{"compound": "Ti2SnBa3O9", "space_group": "Cmm2", "system": "V_Ba× defect (site 2 of 2), supercell size: 30 atoms", "method": "DFT (PBE)", "largest single-site spin moment (m_max) [μ_B]": 0.001}
{"compound": "Ni2CoFe2Mn", "space_group": "P2/m", "system": "(001) slab, slab thickness = 6.1 Å", "method": "DFT-LDA", "magnetic moment [μB per atom]": 1.99}
{"compound": "BiSbTe3", "space_group": "R3m", "system": "freestanding sheet, 3-layer", "method": "revPBE+D3(BJ)", "calculated band gap [eV]": 0.37}
{"compound": "ordered Hf0.5Ti0.5O2", "space_group": "I-4m2", "system": "(100) slab, slab thickness = 7.8 Å", "method": "DFT (PBEsol)", "mean nearest-neighbor separation [Å]": 1.899, "slab thickness between the outermost nuclei [Å]": 6.600, "closest atom–atom distance [Å]": 1.755}
{"compound": "Ta4N4Se3S", "space_group": "I4mm", "method": "PET-OMat-S (machine-learned potential)", "ΔEf [eV per atom]": -0.77}
{"compound": "Nb4TiCN4", "space_group": "C2/m", "system": "V_Nb× defect (next to 2 C and 4 N), supercell size: 30 atoms, reference: pure elements", "method": "DFT (PBE)", "remark": "doubtful: it includes the strain energy of another functional's geometry", "ΔEf [eV]": 1.23}
{"compound": "TiVSi4", "space_group": "F222", "method": "AM05", "atomic volume [Å^3/atom]": 13.0}
{"compound": "Cd6Te5Se", "space_group": "P31m", "system": "(10-10) surface, 20.8 Å film", "method": "SCAN", "ionization energy [eV]": 5.56}
{"compound": "tetragonal BiOI", "space_group": "P4/nmm", "system": "freestanding sheet, 2-layer", "method": "r²SCAN+D3(BJ)", "mean nearest-neighbor separation [Å]": 2.686, "thickness between the outermost atoms [Å]": 15.48, "mean interlayer distance [Å]": 9.321}
{"compound": "ScTaC2", "space_group": "R-3m", "method": "DFT (PBE)", "remark": "doubtful: it includes the strain energy of another functional's geometry", "ΔEf [eV per atom]": -0.75}
{"compound": "ordered MgIn0.5Ga1.5O4", "space_group": "R-3m", "method": "DFT (PBEsol)", "calculated band gap [eV]": 2.42}
{"compound": "TiTaAl4", "space_group": "Amm2", "system": "(010) surface, 7.9 Å film", "method": "DFT (PBE)", "mean nearest-neighbor separation [Å]": 2.727, "slab thickness between the outermost nuclei [Å]": 6.139, "closest atom–atom distance [Å]": 2.663}
{"compound": "ZrCrN2", "space_group": "P4/mmm", "system": "(110) slab, slab thickness = 6.6 Å", "method": "DFT (PBEsol)", "work function Φ [eV]": 3.03}
{"compound": "ordered In0.5Ga0.5P", "space_group": "Cm", "method": "DFT (PBE)", "Hill shear modulus [GPa]": 39.40, "polycrystalline Young's modulus (Hill) [GPa]": 98.84, "Poisson's ratio (Voigt–Reuss–Hill average)": 0.254, "theoretical Vickers hardness (Hv, empirical model) [GPa]": 5.950, "polycrystalline P-wave velocity [km/s]": 5.242, "transverse acoustic velocity vT in polycrystalline form [km/s]": 3.009}
{"compound": "Ni3Cs2Se4", "space_group": "Fmmm", "system": "(110) slab, slab thickness = 8.1 Å", "method": "DFT (PBE)", "specific surface energy [J m⁻²]": 0.59}
{"compound": "TaNbVN3", "space_group": "P3m1", "system": "neutral Nb-on-V antisite, 24-atom cell", "method": "DFT (PBEsol)", "DOS within ~0.4 eV of EF [states/eV per atom]": 0.139}
{"compound": "stishovite (SiO2)", "system": "P_O defect, 1 in every 16 substituted", "method": "HSE06@PBE", "calculated largest energy gap near the Fermi level [eV]": 2.238, "calculated energy separation between the highest filled and lowest empty states [eV]": 2.238, "net spin magnetization integrated over the cell [μ_B]": 1, "largest single-site spin moment (m_max) [μ_B]": 0.347, "experiment": "undoped SiO2 (P42/mnm): optical gap = 8.75 eV (single crystal, 290 K, optical absorption threshold)"}
{"compound": "NiAs-type ZrTe", "method": "revPBE", "DOS within ~0.4 eV of EF [states/eV per atom]": 0.420}
{"compound": "Co3Ir3MoTi", "space_group": "Pm", "method": "SevenNet-l3i5 (machine-learned potential)", "ΔEf [eV per atom]": -0.34}
{"compound": "WTe2", "space_group": "Pmn21", "system": "freestanding sheet, 2-layer", "method": "DFT (PBE)", "DOS within ~0.2 eV of EF [states/eV per atom]": 0.189}
{"compound": "ordered Sn0.5Ge0.25Si0.25O2", "space_group": "Cmm2", "system": "V_O× defect (site 3 of 4), supercell size: 24 atoms, reference: pure elements", "method": "DFT-LDA", "remark": "doubtful: it includes the strain energy of another functional's geometry", "ΔEf [eV]": 4.30}
{"compound": "ordered Mg1.5Zn0.5SO", "space_group": "Cmmm", "method": "DFT (PBEsol)", "bulk modulus B [GPa]": 97}
{"compound": "CuAu-ordered InGaSb2", "space_group": "P-4m2", "method": "PBE0", "calculated band gap [eV]": 0.00, "experiment": "Ga0.5In0.5Sb (alloy, F-43m): band gap = 0.43 eV"}
{"compound": "CsHSO4", "space_group": "P21/c", "method": "HSE06@PBE", "calculated largest energy gap near the Fermi level [eV]": 7.185, "calculated energy separation between the highest filled and lowest empty states [eV]": 7.185}
{"compound": "β-Si3N4", "system": "(0001) slab, slab thickness = 7.3 Å", "method": "PBE0@PBE", "ionization energy [eV]": 7.06}
{"compound": "Ni2MoHfSi8", "space_group": "P2/m", "method": "PET-OMat-S (machine-learned potential)", "bulk modulus B [GPa]": 137}
{"compound": "Ga3Al2P5", "space_group": "Cm", "method": "DFT-LDA", "atomic volume [Å^3/atom]": 19.8}
{"compound": "Zr3C2N", "space_group": "P6322", "method": "MACE-MPA-0 (machine-learned potential)", "Hill shear modulus [GPa]": 142.5, "polycrystalline Young's modulus (Hill) [GPa]": 352.5, "maximum zone-centre vibrational frequency of the computational cell [cm-1]": 642.7, "alloy formation enthalpy from the P63/mmc parent compounds ZrN and ZrC [meV/atom]": -41.89}
{"compound": "Al2Ga2ZnPt", "space_group": "R3m", "system": "Cd_Al defect (4-fold site), dopant: Cd, 12.5%", "method": "DFT (PBEsol)", "DOS within ~0.4 eV of EF [states/eV per atom]": 0.321}
{"compound": "ordered Si0.5Sn0.5", "space_group": "C2/m", "method": "DFT (PBE)", "atomic volume [Å^3/atom]": 28.2}
{"compound": "DyLiS2", "space_group": "R-3m", "method": "DFT (PBE)", "DOS within ~0.2 eV of EF [states/eV per atom]": 1.183, "mean magnitude of the group velocity on the Fermi surface [10⁵ m/s]": 0.596, "spin polarisation near the Fermi level [%]": -99.89, "largest single-site spin moment (m_max) [μ_B]": 4.750}
{"compound": "NaHg2", "space_group": "P6/mmm", "system": "(10-10) surface, 17.9 Å film", "method": "DFT (PBE)", "mean nearest-neighbor separation [Å]": 3.142, "slab thickness between the outermost nuclei [Å]": 17.00, "closest atom–atom distance [Å]": 3.003}